{"formula": "Cu2ZnSiSe3S", "sg": "P1", "xc": "r2SCAN+rVV10", "bulk modulus [GPa]": 78}
{"formula": "BaPtBi", "sg": "P-6m2", "xc": "PBEsol", "bulk modulus [GPa]": 55}
{"formula": "CdSc8S4", "sg": "I4/m", "xc": "r²SCAN", "bulk modulus [GPa]": 79}
{"formula": "TiVC2", "sg": "R-3m", "xc": "PBEsol", "bulk modulus [GPa]": 299}
{"formula": "orthorhombic LaCrO3", "xc": "r2SCAN+U", "bulk modulus [GPa]": 185, "lab value": "bulk modulus 188 GPa (high-pressure neutron powder diffraction at room temperature)"}
{"formula": "SrCuScTe3", "sg": "Cmcm", "xc": "r²SCAN", "bulk modulus [GPa]": 44}
{"formula": "antiperovskite Lu3AlC", "xc": "r²SCAN", "bulk modulus [GPa]": 95}
{"formula": "Hg3Se2S", "sg": "Cc", "xc": "r2SCAN+rVV10", "bulk modulus [GPa]": 56}
{"formula": "chalcopyrite Ga0.5Al0.5As", "sg": "I-42d", "xc": "r2SCAN+rVV10", "bulk modulus [GPa]": 76}
{"formula": "SrGeO3", "sg": "P-1", "xc": "r²SCAN", "bulk modulus [GPa]": 67, "lab value": "SrGeO3 (Pm-3m): bulk modulus 203 GPa (powder, synchrotron X-ray diffraction at 22-55 GPa)"}
{"formula": "Tb2Os2Al", "sg": "Immm", "xc": "r²SCAN", "bulk modulus [GPa]": 123}
{"formula": "LaGa2", "sg": "P6/mmm", "xc": "PBEsol", "bulk modulus [GPa]": 75}
{"formula": "LaPd4Te2", "sg": "P42/mnm", "xc": "r²SCAN", "bulk modulus [GPa]": 113}
{"formula": "γ-Ca2SiO4", "sg": "Pnma", "xc": "r²SCAN", "bulk modulus [GPa]": 99, "lab value": "Ca2SiO4 (P21/c): bulk modulus 103 GPa (powder)"}
{"formula": "CsLuCdTe3", "sg": "Cmcm", "xc": "r2SCAN+rVV10", "bulk modulus [GPa]": 23}
{"formula": "wurtzite-derived ZnSiN2", "xc": "r2SCAN+rVV10", "bulk modulus [GPa]": 218}